Calculated properties

Calculations on a freestanding sheet of HgSe₂Sn with HSE yield a theoretical band-gap energy of 0.00 eV.
When unstrained Sb2O3 (Pccn) is measured, the band gap is 3.32 eV (powder, UV-Vis diffuse reflectance). Calculations on Sb2O3 [Pccn] (+1% biaxial strain in the (010) plane) with HSEsol yield a theoretical band-gap energy of 2.96 eV.
With PBE0, we obtain for GeO₃Ti [Amm2] a theoretical band-gap energy of 3.71 eV.
With HSE, we obtain for CaO₂SeTi [P4/mmm] a theoretical band-gap energy of 2.06 eV.